Calculated properties

| Formula | Space group | System | Theory | Result | experiment |
|---|---|---|---|---|---|
| CrVO4-type aluminum phosphate | - | - | r2SCAN | crystallographic density D_x 3.49 g/cm3; signed distance to the hull of all other phases (positive above) 55 meV/atom; energy of cohesion 5.86 eV/atom | AlPO4 (phase not stated): density 2.56 g/cm³ (specific gravity) |
| LiIr2Si2 | I4/mmm | (001) surface, slab: large | r2SCAN | r²SCAN adsorption energy of CO -0.41 eV | - |
| CuAu | I41/amd | - | r2SCAN | volume 14.6 A^3/atom | CuAu (P4/mmm): volume 14.39 Å³/atom (diffraction) |
| tetragonal Cu15TaNb4S20 | P-4 | - | r2SCAN | total magnetic moment per atom 0.00 μ_B/atom | - |